{"compound": "α-distrontium divanadate", "method": "r2SCAN with spin–orbit coupling", "valence-band spin splitting Δv [meV]": 0.00, "spin-splitting parameter α of the valence band [eV Å]": 0.00, "conduction-band spin splitting [meV]": 0.00, "conduction-band spin-splitting constant α [eV Å]": 0.00}
{"compound": "K2NiZr2F12·6H2O", "space_group": "P21/c", "measured": "volume 11.11 Å³/atom (296 K, diffraction)", "method": "r2SCAN+U", "average volume per atom [Å³/atom]": 11.0}
{"compound": "Y3Sc", "space_group": "P-6m2", "method": "r2SCAN meta-GGA", "Y 4d PDOS at EF (states/eV/Y atom)": 0.69, "Sc 3d PDOS at EF (states/eV/Sc atom)": 0.75}
{"compound": "tetragonal SrCa5Mg4", "space_group": "P4/mmm, tetragonal", "method": "r2SCAN meta-GGA", "electronic DOS at the Fermi energy [per eV per atom]": 0.90}
{"compound": "orthorhombic Ag3Te2Se", "space_group": "Immm, orthorhombic", "method": "r2SCAN meta-GGA", "plasma frequency ωp [eV]": 6.09, "Fermi velocity vF (rms) [×10⁵ m/s]": 7.78, "ρλ [×10⁻¹⁶ Ω m²]": 10.7, "lowest Drude plasma frequency [eV]": 5.59, "largest principal plasma frequency [eV]": 6.53, "electrical resistivity times electron mean free path (ρ·λ) for transport along the best axis [×10⁻¹⁶ Ω m²]": 9.31}
{"compound": "cubic MnCr2Se2S2", "space_group": "F-43m, cubic", "method": "r2SCAN meta-GGA", "formation energy per atom [eV/atom]": -0.99}
{"compound": "C12H10Cl2HgN4O2", "space_group": "P2/c", "method": "r2SCAN+rVV10", "formation energy per atom [eV/atom]": -0.20}
{"compound": "monoclinic LaP3O9 (lanthanum polyphosphate)", "space_group": "Cc, monoclinic", "method": "r2SCAN meta-GGA", "linear pressure coefficient of Eg [meV/GPa]": 111, "calculated ∂Eg/∂(ln V) [eV]": -2.65, "calculated aV (lowest direct gap) [eV]": -2.94, "hydrostatic bulk modulus [GPa]": 24.0}